Calculated properties

Q: What does HSE03 give for ZnPt2Ge2 (P-3m1) (pressure: 2 GPa)?
A: The computed bandgap energy is 0.0 eV.

Task: estimate the LDA result for CrSbS2 (C2/m).
Answer: computed bandgap energy 0.0 eV

Q: What does PBEsol give for MnPd2Al4 (R-3m) (no spin)?
A: The computed bandgap energy is 0.0 eV.

Task: estimate the PBEsol0 result for AgRuF6 (R-3) (+1.2% axial strain in the [0001] direction).
Answer: computed bandgap energy 3.0 eV

Task: estimate the r2SCAN+D3(BJ)+SOC result for CaC2-type yttrium dicarbide.
Answer: computed bandgap energy 0.0 eV
Experiment gives YC2 (I4/mmm) a band gap of 0 eV (CaC2 type (C11a), body-centred tetragonal, a metal, no gap).

Task: estimate the PBEsol+SOC result for AlRhU (P-62m) (+2.25% axial strain in the [0001] direction).
Answer: computed bandgap energy 0.0 eV
When unstrained AlRhU (P-62m) is measured, the band gap is 0 eV (a metal, no gap).

Q: What does evGW0@PBEsol give for rhombohedral BiAlO3 (R3c) (remark: doubtful: the step to a band edge, which was taken from another method's bands, may not hold here)?
A: The computed bandgap energy is 4.0 eV.

Task: estimate the r2SCAN+rVV10 result for Pt3CrS8 (C2/m).
Answer: computed bandgap energy 0.0 eV

Task: estimate the PBEsol result for CdBaNaSb (P4/nmm).
Answer: computed bandgap energy 0.0 eV

Q: What does mBEEF give for Co2ZrSi2 (I4/mmm) (-3% uniaxial strain along [100])?
A: The computed bandgap energy is 0.0 eV.

Task: estimate the vdW-DF-cx result for Zn4S2SeTe (P4/mmm).
Answer: computed bandgap energy 0.0 eV

Task: estimate the r2SCAN+rVV10 result for CrW2Se4Te2 (P3m1) ((0001) biaxial strain, ε = +1.5%).
Answer: computed bandgap energy 0.6 eV